Simulation summary

SnB2O3F2 (space group P31m), Ge substituting for Sn, 1 in 8 by HISS -> calculated widest gap near the Fermi level 6.330 eV, calculated gap between filled and empty levels 6.330 eV [measured: undoped SnB2O3F2 (P31m): band gap 5.1 eV (powder, UV-vis reflectance)]
triclinic In₂Te₃ (space group P1, #1) by rVV10 -> formation energy -0.23 eV per atom [measured: In2Te3 (β, F-43m): formation enthalpy -199 kJ/mol]
MgBi2O6 (space group P42/mnm), Cr substituting for Bi, 1 in 8 by r2SCAN (remark: doubtful) -> largest spin moment on one atom 0.897 μB
trigonal Hf₂ZrC₂N(101̄0) surface (space group P3̄m1, #164), 5.6 Å film by r2SCAN -> surface energy 3.93 J/m²
monoclinic ZnHg₃Ge₂Te₈ (space group C2, #5) by PBEsol -> density 6.997 g/cm³, mean distance to the nearest neighbour 2.665 Å, lattice constant a 8.494 Å, lattice constant b 12.05 Å, lattice constant c 8.504 Å, β of the conventional cell 90.08 °
orthorhombic V₄HfTiO₁₀ (space group Amm2, #38), sulfur-for-oxygen substitution (S_O) (next to 1 Hf and 2 V), 1 in 30 by AK13 -> net spin moment of the cell 24 μB, largest spin moment on one atom 1.973 μB
monoclinic Pd₃NiSn₆ (space group P2₁/c, #14), neutral tin monovacancy (V_Sn) (next to 1 Ni, 4 Pd and 4 Sn), 40-atom cell by HSE06 -> density of states within about 0.4 eV of the Fermi level 0.352 states/eV per atom
rhombohedral Mg₂ZnWO₆ (space group R3, #146), gold-for-magnesium substitution (Au_Mg) (site 2 of 2), 1 in 8 by LDA (remark: doubtful: it includes the strain energy of another functional's geometry) -> substitution energy 7.91 eV
SrVO3 (space group P21/m), Bi substituting for V, 1 in 6 by r2SCAN -> lattice constant a 6.061 Å, lattice constant b 3.983 Å, lattice constant c 6.882 Å, mean distance from the doped site to its 5 nearest neighbours 2.256 Å, change in volume per atom 3.054 %
AgCu2PS4 (space group Pmn21), Fe substituting for P, 1 in 4 by r2SCAN -> net spin moment of the cell 3 μB, largest spin moment on one atom 3.154 μB
In2Al4P3As3 (space group Cm) by PBEsol -> volume 23.2 Å³ per atom
monoclinic CoRuCu₁₆ (space group C2/m, #12) by r2SCAN -> density of states within about 0.4 eV of the Fermi level 0.455 states/eV per atom, spin polarisation near the Fermi level -14.12 %, largest spin moment on one atom 1.852 μB
rhombohedral LaScFe₂O₆ (space group R3, #146), neutral lanthanum monovacancy (V_La), 40-atom cell by r2SCAN -> mean outward shift of the defect site's first shell of neighbours 0.130 Å, largest shift of a host atom 0.229 Å
monoclinic CaYAl₂Si₂ (space group C2/m, #12) by HSE06 -> volume 21.1 Å³ per atom
tetragonal SrTiO₃, fluorine-for-oxygen substitution (F_O) (6-fold site), 1 in 24 by r²SCAN+D3(BJ) -> substitution energy -0.53 eV
rhombohedral Co₅Cu₂(112̄0) surface (space group R3̄m, #166), 3.7 Å film by r²SCAN+rVV10 -> density of states within about 0.2 eV of the Fermi level 0.614 states/eV per atom, spin polarisation near the Fermi level -63.58 %, largest spin moment on one atom 2.100 μB
Ba3As2S8 (space group P-3m1) by PBEsol+D3(BJ) -> formation energy -1.25 eV per atom
monoclinic Cu₂MoO₅ (space group C2/m, #12) by r2SCAN -> formation energy -1.43 eV per atom
Hf₂Co₂In, (100) surface slab, about 7 Å thick (on the ordered crystal's own axes), with Mn for the outermost Co by PBEsol -> work function 3.95 eV
rhombohedral KIrF₆(112̄0) surface (space group R3̄m, #166), 11.4 Å film by HISS -> electron affinity 7.00 eV
tetragonal MoRu₂Ni₂ (space group I4mm, #107), tungsten-for-molybdenum substitution (W_Mo), 1 in 5 by HISS -> density of states within about 0.4 eV of the Fermi level 0.714 states/eV per atom
monoclinic Ag₂GeTe₃(010) surface (space group Cc, #9), 13.3 Å film by HSEsol+SOC -> calculated band gap 0.76 eV [measured: bulk Ag2GeTe3 (phase not stated): band gap 0.25 eV (existence of the compound disputed)]
orthorhombic Ti₂NbB₄(010) surface (space group Immm, #71), 8.1 Å film by r2SCAN -> work function 4.48 eV
hexagonal La₂AgSi₃(112̄0) surface (space group P6̄m2, #187), 6.3 Å film by PBEsol -> surface energy 1.22 J/m²